{"formula": "AlB2-type ScB₂", "case": "+3% shear strain between [11-20] and [0001]", "xc": "CHGNet 0.3.0 (machine-learned potential)", "E(ε) − E(0) [meV/atom]": 1.912, "shear stress τ [GPa]": 2.024}
{"formula": "rock-salt CaO", "sg": "Fm-3m", "case": "+0.8% uniaxial strain along [111]", "xc": "rev-vdW-DF2", "electron effective mass m* [m_0]": 0.56, "observed": "unstrained CaO (phase not stated): electron mass = 0.68 m_e (700 to 800 K, polaron, Hall mobility)"}
{"formula": "Ag3Au", "sg": "Fm-3m", "case": "on the lattice of Li3Au", "xc": "PET-OMAD-S (machine-learned potential)", "elastic tensor component C11 [GPa]": 223.2, "elastic tensor component C12 [GPa]": 239.9, "elastic tensor component C44 [GPa]": 118.0}
{"formula": "hcp Zn", "sg": "P6₃/mmc, hexagonal", "xc": "DFT-PBEsol", "electronic density of states near the Fermi level (within about 0.2 eV) [states/eV per atom]": 0.187, "avg. Fermi velocity v_F [10⁵ m/s]": 14.90}
{"formula": "HfCu2In", "sg": "Fm-3m", "xc": "DFT-PBEsol", "electronic density of states near the Fermi level (within about 0.2 eV) [states/eV per atom]": 0.319, "avg. Fermi velocity v_F [10⁵ m/s]": 7.395, "shear modulus (VRH average) [GPa]": 56.08, "Young's modulus (Voigt–Reuss–Hill average) [GPa]": 148.3, "elastic tensor component C11 [GPa]": 181.1, "elastic tensor component C12 [GPa]": 117.4}
{"formula": "KInSe2", "sg": "I4/mcm", "case": "on the lattice of TlInSe2", "xc": "PET-OMAD-S (machine-learned potential)", "remark": "without LO-TO splitting", "highest Γ-point phonon frequency [cm-1]": 231}
{"formula": "rutile-type SiO₂", "case": "+2% uniaxial strain along [110]", "xc": "HSE06@PBE", "calculated band-gap energy [eV]": 7.34, "observed": "unstrained SiO2 (P42/mnm): optical gap = 8.75 eV (single crystal, 290 K, optical absorption threshold)"}
{"formula": "zinc-blende AlP", "sg": "F-43m", "case": "+1% biaxial strain in the (001) plane", "xc": "PBE+D3", "direction-averaged hole mass m_h (harmonic mean) [m_0]": 0.349, "E(ε) − E(0) [meV/atom]": 1.586, "avg. in-plane stress (+ = tension) [GPa]": 1.228}
{"formula": "Zn-In compound Zn₃In₂", "sg": "R3̄m, rhombohedral", "xc": "DFT-PBEsol", "average volume per atom [A^3/atom]": 20.0}
{"formula": "pyrite FeS2", "sg": "Pa-3", "xc": "GW (G₀W₀@PBE)", "remark": "doubtful: the gap is so narrow that the bands may be crossed or inverted", "calculated band-gap energy [eV]": 0.04}
{"formula": "zircon LuVO₄", "xc": "DFT-PBEsol", "remark": "doubtful", "direction-averaged hole mass m_h (harmonic mean) [m_0]": 6.735}
{"formula": "In2GaPAs2", "sg": "I-4m2", "xc": "DFT-PBEsol", "average volume per atom [A^3/atom]": 25.4}